Computed values

Formula & Symmetry & Case & expt. & Method & Remark & Result \\
\hline
BaSnP2O8 & C2/m, monoclinic & - & optical gap = 3.65 eV (UV absorption edge, UV-Vis absorption) & DFT-PBE & - & calculated widest gap near the Fermi level 3.690 eV; calculated gap between filled and empty levels 3.690 eV \\
aluminum nitride & - & (10-10) slab, thickness t = 8.1 Å & bulk AlN (P63mc): band gap = 6.1 eV & HSE06@PBE & - & calculated band gap 3.8 eV \\
cobalt & - & (111)-oriented slab, around 10 Å in thickness & - & DFT (LDA) & doubtful: a missing or small moment may come from starting with too little spin, or none & density of states within about 0.2 eV of the Fermi level 2.508 states/eV per atom \\
NaLi2H3 & P-3m1, trigonal & Na-site K, 1 of 9 replaced & - & DFT-PBEsol & - & lattice constant a 3.061 Å; lattice constant c 7.525 Å; mean distance from the doped site to its 6 nearest neighbours 2.449 Å; change in volume per atom 2.812 % \\
Ga3AlAs4 & Amm2 & neutral As-on-Al antisite, 32-atom cell & - & DFT-PBEsol & - & mean outward shift of the defect site's first shell of neighbours 0.124 Å; largest shift of a host atom 0.138 Å \\
Si2CGe & R3m & neutral C-on-Ge antisite, 28-atom cell, from the pure elements & - & PBE+D3(BJ) & doubtful: it includes the strain energy of another functional's geometry & formation energy -1.0 eV \\
tungsten disulfide & P63/mmc, hexagonal & neutral S vacancy, 24-atom host supercell, S-rich regime & - & LDA+SOC & doubtful: it includes the strain energy of another functional's geometry & formation energy 3.5 eV \\
GeBiTe2 & R-3m, rhombohedral & (11-20) slab, thickness t = 6.2 Å & - & BLYP & doubtful & density of states within about 0.2 eV of the Fermi level 0.544 states/eV per atom \\
rock-salt NaCl & Fm-3m & (110) surface, 6.0 Å film & NaCl (Fm-3m): surface energy = 0.3 J/m² (experimental) & WC & doubtful: it includes the strain energy of another functional's geometry & surface energy 0.3 J/m² \\
Nowotny–Juza lithium zinc phosphide & - & - & - & DFT-PBE & - & mean electron effective mass 0.32 electron masses \\
MoP2 & C2/m & - & MoP2 (Cmc21): bulk modulus = 238 GPa (equation-of-state fit to compression data) & MACE-MPA-0 (machine-learned potential) & - & bulk modulus 167 GPa \\
Hf2Ti3CN4 & R3m & S substituting for N (site 1 of 4), 6.25% S & - & DFT-PBE & doubtful: the k-mesh, or the interpolation on it, may be too coarse & density of states within about 0.4 eV of the Fermi level 0.328 states/eV per atom \\
ScSe & - & (110) film, about 12 Å thick & - & DFT (LDA) & - & calculated band gap 0.0 eV \\
molybdenum trioxide-II & - & atomically thin sheet, 1-layer & MoO3 (Pnma): ionisation energy = 9.5 eV & optB88-vdW & - & ionization potential 8.5 eV \\
Mo4IrPt3 & Pmm2, orthorhombic & - & - & DFT (LDA) & - & lattice constant a 2.717 Å; lattice constant b 4.422 Å; lattice constant c 9.729 Å \\
SrZrO2 & R3m, rhombohedral & - & - & DFT-r2SCAN & - & volume 19 Å³ per atom \\
MoPI & P63mc & sheet, 1 layer & - & PBE+D3(BJ) & - & cleavage energy 1.2 J/m² \\
Bi3SbO2S4 & - & atomically thin sheet & - & DFT-r2SCAN & doubtful & electron affinity 3.4 eV \\
CuSeS & Pca21 & (100) surface, 6.0 Å film & - & DFT-PBE & - & density of states within about 0.2 eV of the Fermi level 0.878 states/eV per atom \\
Ag5In3 & P-3m1, trigonal & - & - & DFT-PBE & - & density of states within about 0.2 eV of the Fermi level 0.353 states/eV per atom \\
Heusler Ni2MnSn & - & (1 1 0) slab, thickness t = 4.3 Å & - & DFT-PBE & doubtful: differences from other cells or methods may come from unequal k-meshes, smearings or other settings & largest spin moment on one atom 3.719 μB \\
ScSbSe2Te & R3m, rhombohedral & atomically thin sheet, thickness of 3 layers & - & MACE-MPA-0+D3(BJ) (machine-learned potential) & - & cleavage energy 0.5 J/m² \\
HfZrTi2O8 & I-4, tetragonal & - & - & MACE-MPA-0+D3(BJ) (machine-learned potential) & - & highest zone-centre vibration of the computed cell 755.2 cm⁻¹ \\
zirconium carbosulfide MAX phase & - & S-site Se, 1 of 8 replaced & - & revTPSS & doubtful: it includes the strain energy of another functional's geometry & substitution energy 0.7 eV \\
In5AlSb6 & P1 & Cd substituting for In (site 1 of 5), 1 in 10 & - & LAK & doubtful: it includes the strain energy of another functional's geometry & substitution energy 0.7 eV \\
Sb4S3Te3 & Cm, monoclinic & - & - & DFT (LDA) & doubtful: it includes the strain energy of another functional's geometry & formation energy 0.0 eV per atom \\
indium antimonide & - & (1 1 0) slab, thickness t = 9.2 Å & electron affinity = 4.59 eV (single crystal, (110) face, photoelectric threshold minus gap) & DFT-HSE06 & - & electron affinity 3.6 eV \\
NiFe & P4/mmm & - & Fe0.5Ni0.5 (alloy, Fm-3m): ordered moment = 2.54 μB (single crystal, for Fe, 300 K, disordered, neutron scattering) & RPBE & - & density of states within about 0.2 eV of the Fermi level 1.153 states/eV per atom; spin polarisation near the Fermi level -65.58 %; largest spin moment on one atom 2.607 μB \\
MoPt2-type VPt2 & Immm & - & volume = 14.39 Å³/atom (diffraction) & DFT-PBEsol & - & volume 14 Å³ per atom \\
molybdenum phosphide & P3m1, trigonal & P-site Te, 1 of 18 replaced & - & DFT-PBE & - & substitution energy 3.1 eV \\
Al2ScGaO6 & Cm, monoclinic & - & - & SevenNet-l3i5 (machine-learned potential) & - & formation energy -2.8 eV per atom \\
theta-alumina & C2/m, monoclinic & - & a = 11.795, b = 2.91, c = 5.621 Å (powder, diffraction structure refinement, on the paper's own axes), density = 3.56 g/cm³ (θ, 293 K) & DFT-PBEsol & - & lattice constant a 11.85 Å; lattice constant b 2.930 Å; lattice constant c 5.656 Å; density 3.554 g/cm³; mean distance to the nearest neighbour 1.799 Å; β of the conventional cell 104.1 ° \\